Computed values

DFT-LDA predicts that Sn-alloyed BaTiO$_{3}$ perovskite with 7 Sn on the Ti sublattice per 8 formula units (one quasi-random cell, stress-free, space group Pm-3m, pseudocubic axes a ≤ b ≤ c, single domain at 0 K and fixed strain) (remark: the same calculation in r2SCAN+rVV10 missed its lab check) has an average total (electronic + ionic) dielectric constant of 25.1, a static dielectric constant along a of 25.1, a static relative permittivity along the b axis of 25.1 and a static permittivity ε$_{c}$ of 25.1. DFT (PBEsol) gives (Mg, Si)-codoped GaN in the rocksalt structure (16.7% and 16.7% of cation sites, respectively) (no applied stress, one SQS realization with cell contents Ga$_{32}$Mg$_{8}$Si$_{8}$N$_{48}$) (remark: not checked against measurements) a cell parameter a of 4.193 Å. scalar-relativistic r2SCAN predicts that a free pair of neutral boron and mercury atoms (interaction energy as a fraction of the bare internuclear repulsion, lowest state identified) (remark: not checked against measurements) has a screening function χ at an internuclear separation of 1.8 Å of 0.000154, a screening function χ at an internuclear separation of 2 Å of -0.000107 and a screening function χ at an internuclear separation of 2.2 Å of -0.000201. r2SCAN+rVV10 predicts that the etch step PF3(g) → F (on 3 Sr and 1 Ti) + PF2 (on 1 O and 2 Sr) (PF3 breaking its P-F bond) on bare tetragonal SrTiO3(001), SrO-ended (1.21 nm² cell) (remark: not checked against measurements; the path starts from an adduct; the saddle covers only a later part of the step; the saddle may be that of another motion) has a forward activation energy, relative to the initial state (IS) of 0.10 eV, a saddle-point energy relative to the separated reactants of -2.77 eV and a largest cumulative energy rise between any state and a later one on the reaction pathway of 0.10 eV. transition-state theory on rev-vdW-DF2//r2SCAN+rVV10 predicts that the reaction [C4H12NSi]* + Mo(PhEt)2 → [C4H12NSi]Mo(PhEt)* + PhEt (Mo(PhEt)2 = bis(ethylbenzene)molybdenum) at a full inhibitor layer of bis(dimethylamino)dimethylsilane (bound by SiMe2(NMe2)2 + H* → SiC4H12N* + C2H7N; 2.1 per nm²), less one molecule per cell, on amorphous SiO2 with 4.1 OH per nm² (1.45 nm² cell, gas at 10 Pa) (remark: not checked against measurements; a lower path may exist; from a constrained structure, not a true saddle; one patch of a glass that a learned potential made; the reference layer relaxed to a lower form; the slab has a lower form; with estimated vibrations) has a log10 of the net rate per site in s⁻¹ at 150 °C, ignoring competing reactions of -23.2, a log10 of the net rate per site in s⁻¹ at 250 °C, ignoring competing reactions of -19.1 and a log10 of the net rate per site in s⁻¹ at 350 °C, ignoring competing reactions of -16.3. r2SCAN+rVV10//rev-vdW-DF2 predicts that the formation of NH$_{2}$NH* and H* from N$_{2}$H$_{4}$* on the Ru(0001) slab with Cp preadsorbed at a surface density of 1.3 nm⁻² (in-plane cell area 1.59 nm²) (remark: the same calculation in rev-vdW-DF2 missed its lab check on clean surfaces' barriers; any barrier to entering the layer is left out) has an apparent activation barrier, referenced to the gas-phase reactant of -0.65 eV. harmonic transition-state theory on RPBE//rev-vdW-DF2 predicts that the reaction Rh(acac)(cod)* → Rh(cyclo[CH2CH2CHCHCH2CHCHCH])(acac)* + H* on Rh(111) precovered with 0.6 acac per nm² (1.57 nm² cell, acac: acetylacetonate, cod: 1,5-cyclooctadiene) (remark: may be too fast, as any rise to the separated fragments isn't counted; the reactant is unbound in this method, so this means little) has a log10 k$_{fwd}$ (s⁻¹) at 200 °C of 4.2, a log10 k$_{fwd}$ (s⁻¹) at 300 °C of 5.8 and a log10 k$_{fwd}$ (s⁻¹) at 400 °C of 6.9. CCSD(T)//ωB97X-D3(BJ) predicts that the gas-phase dissociative ionization e⁻ + SiH(OMe)3 → SiH(OMe)2 + OCH3⁺ (rearranged) + 2 e⁻ (remark: not checked against measurements) has a thermochemical threshold at 0 K of 12.45 eV. optB88-vdW//rev-vdW-DF2 gives the IrSi (201) surface (Pnma, orthorhombic) (outer planes as cut: IrSi/IrSi/Ir/Si at depths of 0.0/1.0/1.2/1.6 Å, axes: 5.6 × 3.3 × 6.3 Å) (remark: not checked against measurements) an E$_{vac}$ − E$_{F}$ of 5.1 eV. Experimentally, IrSi (Pnma) has a work function of 5.08 eV (photoemission in UHV). r2SCAN ΔSCF predicts that an O atom (neighbours Ga at 1.86 Å (which has 4 O), Zn at 2.05 Å (5 O), Ga at 2.06 Å (3 O), In at 2.36 Å (5 O); 2.63 Å from the defect) at an O vacancy (charge 0; the missing O was bonded to 2 In, 1 Ga and 1 Zn; nearest metals Ga at 1.5 Å, Zn at 2.2 Å, In at 2.3 Å, In at 2.8 Å and Ga at 3.3 Å) in a-InGaZnO$_{4}$ obtained at a quenching rate of 270 K ps⁻¹ (remark: not checked against measurements; a learned potential made the glass) has an oxygen 1s core-level binding energy minus its mean value in the film without defects of 0.01 eV. HSE06 hybrid DFT gives an O vacancy holding one H in amorphous In-Ga-Zn oxide (In:Ga:Zn = 10:1:1) (mean over 5 sites with 3 In around the site) (remark: a learned potential made the glass; not checked against measurements; leaves out levels buried in the valence band; some of its traps are shallow in r2SCAN, and may ionise in a larger cell) an occupied defect-state KS energy minus CBM energy, charge -1 of -0.42 eV. HSE06 on r2SCAN geometries predicts that a Ga atom (bonded to 5 O at 1.92 to 1.99 Å) (the lower in coupling of 2 such) in amorphous Ga$_{2}$O$_{3}$ (a-Ga$_{2}$O$_{3}$) (defect-free, melt-quenched sample 2) (remark: such values missed their lab check; a learned potential made the glass) has a C_Q(⁷¹Ga) of -14.1 MHz. transition-state theory with Eckart tunneling on r2SCAN-D4//ωB97X-D3(BJ) gives the gas-phase abstraction Rh(EtCp)(chd) + H → Rh(cyclo[C(CH2CH2)CHCHCHCH])(chd) + H2 (chd: 1,3-cyclohexadiene) (remark: not checked against measurements; the pair may be trapped as a complex) a base-10 logarithm of the limiting high-pressure rate constant k$_{∞}$ in cm³ molecule⁻¹ s⁻¹ at 100 °C of -12.2, a base-10 logarithm of the limiting high-pressure rate constant k$_{∞}$ in cm³ molecule⁻¹ s⁻¹ at 200 °C of -11.9, a base-10 logarithm of the limiting high-pressure rate constant k$_{∞}$ in cm³ molecule⁻¹ s⁻¹ at 300 °C of -11.7 and a base-10 logarithm of the limiting high-pressure rate constant k$_{∞}$ in cm³ molecule⁻¹ s⁻¹ at 400 °C of -11.5. r2SCAN + Landauer transport gives the B interstitial at the (011) twin boundary of MnP-type NiSi (3.01 at/nm² of solute) (remark: this method missed its lab check on pure metals' clean boundaries; may not be converged) a solute-induced increase in specific grain boundary resistance of 0.54 fΩ m², an areal resistance of 2.38 fΩ m², a mean electron reflectivity of 57.3 % and a G/A (Landauer) of 0.2407 ×10¹⁵ S/m². DFT (PBEsol) gives Be-doped wurtzite ZnO with Be on 41.7% of cation sites (0 GPa, one Zn$_{28}$Be$_{20}$O$_{48}$ quasirandom supercell, lowest of the unconstrained ferroelectric switching paths found, 48 formula units) (remark: not checked against measurements) an energy barrier for polarization reversal of 48.4 meV per formula unit. ωB97M-V//r2SCAN+rVV10 gives the reaction O-[C4H12NSi]* + AlMe3 → O-AlMe2* + [C4H12NSi]Me (AlMe3 = trimethylaluminium) at a full inhibitor layer of bis(dimethylamino)dimethylsilane (bound by SiMe2(NMe2)2 + H* → SiC4H12N* + C2H7N; 1.8 per nm²), less one molecule per cell, on a-Al$_{2}$O$_{3}$ slab with 7.2 surface OH per nm² (A = 1.11 nm² per cell) (remark: not checked against measurements; from a constrained structure, not a true saddle; one patch of a glass that a learned potential made; other bonds change too; the slab has a lower form) a ΔE‡ relative to the separated reactants of -0.41 eV and a surface reaction barrier starting from the adsorbed state of 1.36 eV. r2SCAN ΔSCF on r2SCAN+rVV10 geometries gives a surface O atom (bonded to 6 La; 2.1 Å below the surface's top heavy atom; one of 9 alike) of pristine hexagonal La$_{2}$O$_{3}$(0001) (remark: its lab check passed, but had no case like this; the substrate's O line converged slowly) an O 1s XPS shift due to initial-state effects, measured from the substrate's own peak of -0.08 eV. DFT-LDA predicts that the tetragonal (P42/nmc) phase of ZrO$_{2}$ doped with Gd on 12.5% of cation sites, with 3.12% of the O sites vacant for charge compensation (no applied stress, one SQS realization with cell contents Zr$_{28}$Gd$_{4}$O$_{62}$) (remark: the same calculation in r2SCAN+rVV10 missed its lab check; a more distorted form of the stress-free polar phase is lower) has a total energy difference with respect to the polar Pca2_1 polymorph of -73.1 meV per formula unit. r2SCAN meta-GGA predicts that bismuth incorporated on the silicon sublattice in β-Si$_{3}$N$_{4}$ (P6$_{3}$/m, hexagonal) (net spin moment: 1 μB for charge 0, 0 μB for charge -1, metastable defect configuration for charge 0) (remark: it has rearranged away from the named sites; one charge is never the lowest (negative U); from an extrapolated curve; such barriers missed their lab check, and real ones can be far lower) has a classical hole capture barrier at charge -1 from the configuration coordinate diagram of 0.08 eV. harmonic transition-state theory on optB88-vdW//rev-vdW-DF2 predicts that NH$_{3}$* + F* → NH$_{2}$* + HF* on Si-terminated tetragonal MoSi$_{2}$(112) (remark: the same calculation in rev-vdW-DF2 missed its lab check on barriers) has a 200 °C forward rate constant per site at unit coverages, log10(k/s⁻¹) of 0.9, a 300 °C forward rate constant per site at unit coverages, log10(k/s⁻¹) of 3.1 and a 400 °C forward rate constant per site at unit coverages, log10(k/s⁻¹) of 4.4. RPBE predicts that a 3-atom Pt cluster on bare ZrN(100) (lowest form found, unreacted with the surface) (remark: the same calculation in r2SCAN+rVV10 missed its lab check; the program warned about an electronic state) has a dissociation energy for loss of one atom as an isolated adatom of 0.60 eV. B3LYP-D4/C-PCM gives the third transition state in the aqueous cleavage of the Ge-Sn bond of Ge(OH)3-SnH3 (a cluster model of GeSn) by water (3 further explicit waters, in pure water, associative path; at this point: H transfer) a Ge–Sn_LG distance (LG: leaving group) of 4.294 Å and an imaginary-mode frequency ν$_{i}$ (magnitude) of 1281 cm^-1. r2SCAN meta-GGA predicts that an O atom (bonded to 2 In, 1 Ga and 1 Zn at 2.01 to 2.37 Å) in amorphous indium gallium zinc oxide with an atomic ratio of In:Ga:Zn = 1:1:2 (defect-free, melt-quenched sample 3) (remark: such values missed their lab check; a learned potential made the glass) has a ¹⁷O quadrupole coupling constant (C_Q) of 3.90 MHz and a η (EFG) of 0.72. RPBE on rescaled r2SCAN geometries predicts that O at a vacancy trap on the Si sublattice of Mo$_{3}$Si (Pm-3n, cubic) (O with 4 NN Mo, one host atom moved: Mo_Mo → Mo_Si, incl. E$_{f}$ of the vacancy, O relative to O$_{2}$(g), removed Si relative to pure Si) (remark: not checked against measurements) has an E$_{sol}$ (no ZPE) of 2.28 eV and a solution energy E$_{sol}$ with r²SCAN ZPE of 2.33 eV.